DFT (PBE) run on InGaSSe, sheet (remark: doubtful) finished: electron affinity χ = 4.69 eV
mBJ run on α-lithium gallate finished: computed smallest direct gap = 6.678 eV; vs expt.: LiGaO2 (Pna21): band gap 5.6 eV (powder, optical band gap)
DFT (LDA) run on WMoS2Se2 [No. 6] finished: hole eff. mass (directional harmonic avg.) = 0.809 m0
PBE0@PBE run on zinc pyroarsenate [No. 12], ε_biax = +1.5% in the (100) plane finished: computed smallest direct gap = 4.546 eV
PET-OMat-S (machine-learned potential) run on Hg3Cd3SeTe5 [No. 156] finished: Voigt–Reuss–Hill shear modulus = 13.06 GPa, E_Hill = 34.74 GPa, elastic stiffness c11 = 53.06 GPa, elastic stiffness c12 = 28.16 GPa, elastic stiffness c13 = 21.22 GPa, elastic stiffness c33 = 59.20 GPa
RPBE run on Al3P2As [No. 21], ε_biax = +1.6% in the (001) plane finished: computed smallest direct gap = 1.416 eV
DFT (PBEsol) run on ordered In1.5Al0.5O3 [No. 146], applied [1-100]–[0001] shear of +5.4% (remark: doubtful) finished: hole eff. mass (directional harmonic avg.) = 2.524 m0
DFT (PBE) run on Ga2SiO5 [No. 62], ε_biax = -2% in the (010) plane finished: largest Ga–ligand distance in the first coordination shell = 2.031 Å, strain perpendicular to the (010) plane = 1.270 %
DFT (PBEsol) run on Sb2Se2Te, sheet finished: computed energy band gap = 0.68 eV
revTPSS run on TiWCo4 [No. 216], -3% axial strain in the [110] direction finished: magnetic moment per atom = 0.34 μB/atom
GFN1-xTB (tight binding) run on titanium dioxide [No. 137], P = 6 GPa finished: mean atomic volume = 9.1 Å³ per atom; vs expt.: TiO2 (P42/mnm) at ambient pressure: volume 10.38 Å³/atom (diffraction)
DFT (r2SCAN) run on Ta2V3Si [No. 194], ε_biax = +3% in the (0001) plane finished: strain perpendicular to the (0001) plane = -2.680 %
DFT (LDA) run on ordered W0.25Mo0.75S2 [No. 6] finished: heat of formation = -1.00 eV atom⁻¹
DFT (PBEsol) run on CrWN2 [P-3m1], +2% uniaxial strain along [0001], other dimensions held (remark: doubtful) finished: mean nearest-neighbour distance = 2.080 Å, min. W–1NN distance = 2.171 Å, largest W–ligand distance in the first coordination shell = 2.171 Å
PET-OMat-S+D3(BJ) (machine-learned potential) run on bismuth sulfide [No. 166], same cell size and shape as Bi2Se3 finished: incompressibility = 11 GPa; vs expt.: unstrained Bi2S3 (Pnma): bulk modulus 36.6 GPa
DFT (PBEsol) run on Ag9InSnSb [No. 99] (remark: doubtful: it includes the strain energy of another functional's geometry) finished: heat of formation = 0.00 eV atom⁻¹
DFT (PBEsol) run on Mo6PbS8 [No. 148], ε_biax = +1.2% in the (0001) plane (remark: doubtful) finished: DOS near E_F (about ±0.4 eV) = 0.490 states/eV per atom
DFT (PBEsol) run on Cs2TaNbO6 [No. 25], ε_biax = -2.4% in the (001) plane finished: computed smallest direct gap = 2.463 eV
DFT (r2SCAN) run on Ba2PbSn3O9 [No. 123], +1% axial strain in the [100] direction finished: mean atomic volume = 14.0 Å³ per atom
DFT (PBE) run on HfZr2SnS8 [No. 12], ε_biax = +1.5% in the (001) plane finished: largest Sn–ligand distance in the first coordination shell = 2.611 Å, strain perpendicular to the (001) plane = -0.731 %
revTPSS run on ZrV5CN5 [No. 156], ε_biax = +1% in the (0001) plane finished: DOS near E_F (about ±0.4 eV) = 0.447 states/eV per atom
SevenNet-l3i5 (machine-learned potential) run on HfWMo2N4 [C2/m], +2% biaxial strain in the (001) plane finished: strain energy per atom = 9.710 meV per atom, average in-plane stress (σ_xx + σ_yy)/2 (tensile > 0) = 6.869 GPa
DFT (PBEsol) run on SrCaGaTaO6 [I-4] (remark: doubtful) finished: electron effective mass m* = 1.96 m0
DFT (r2SCAN) run on BaSrTi2O6 [Pm], +2.4% biaxial strain in the (001) plane finished: electron effective mass m* = 0.70 m0